- In4P3Sb (I-42m): GFN1-xTB (tight binding) shear modulus (Hill average) 17.66 GPa, Young's modulus (Hill average) 48.44 GPa, elastic constant C11 80.01 GPa, elastic constant C12 54.80 GPa, elastic constant C13 54.86 GPa, elastic constant C33 78.08 GPa
- TiMo3 (P4/mmm): r2SCAN elastic constant C13 144.7 GPa, elastic constant C33 351.2 GPa, elastic constant C44 74.36 GPa, Poisson's ratio (Hill average) 0.322, longitudinal speed of sound in a polycrystal 6.221 km/s, transverse speed of sound in a polycrystal 3.186 km/s
- Ge3Al5 (Cmmm): PET-OMAD-S (machine-learned potential) lowest optical phonon at the zone centre (negative if imaginary) 26.68 cm⁻¹
- Cs2AgTaSe4 (Fddd): PBEsol mean electronic relative permittivity 4.579, long-wavelength refractive index (mean over directions) 2.140
- LaAg2ZnIn (Cmcm): PET-OMAD-S (machine-learned potential) (remark: doubtful: it relaxed to a cell whose proportions differ from the given one's by over 8%) highest zone-centre vibration of the computed cell 214.3 cm⁻¹, energy of mixing from LaAg2Zn2 and LaAg2In2 in the I4/mmm structure -7.334 meV/atom
- In2GaAlAs4 (I-42m), on the lattice of In2GaAlSb4: WC calculated band gap 0.00 eV
- BaCuGe3 (I4mm): HSE06 lowest optical phonon at the zone centre (negative if imaginary) 97.65 cm⁻¹
- ZnMoN2 (P63/mmc): PBEsol static dielectric constant 32.7
- MoRh (P-6m2): r2SCAN (remark: without LO-TO splitting) highest zone-center phonon 196 cm⁻¹
- caesium hexafluoroosmate(V) (R-3m): HSE06 density 4.570 g/cm³, mean distance to the nearest neighbour 2.046 Å, lattice constant a 8.177 Å, lattice constant c 8.229 Å
- In5As2Sb3 (R3m): r2SCAN lowest optical phonon at the zone centre (negative if imaginary) 26.89 cm⁻¹
- calcium tungsten oxide (I41/a), +2.25% shear strain between [110] and [001]: PBEsol (remark: without LO-TO splitting) highest zone-center phonon 906 cm⁻¹; vs experiment: unstrained CaWO4 (scheelite, I41/a): highest zone-centre phonon 912 cm⁻¹ (quoted from earlier observation)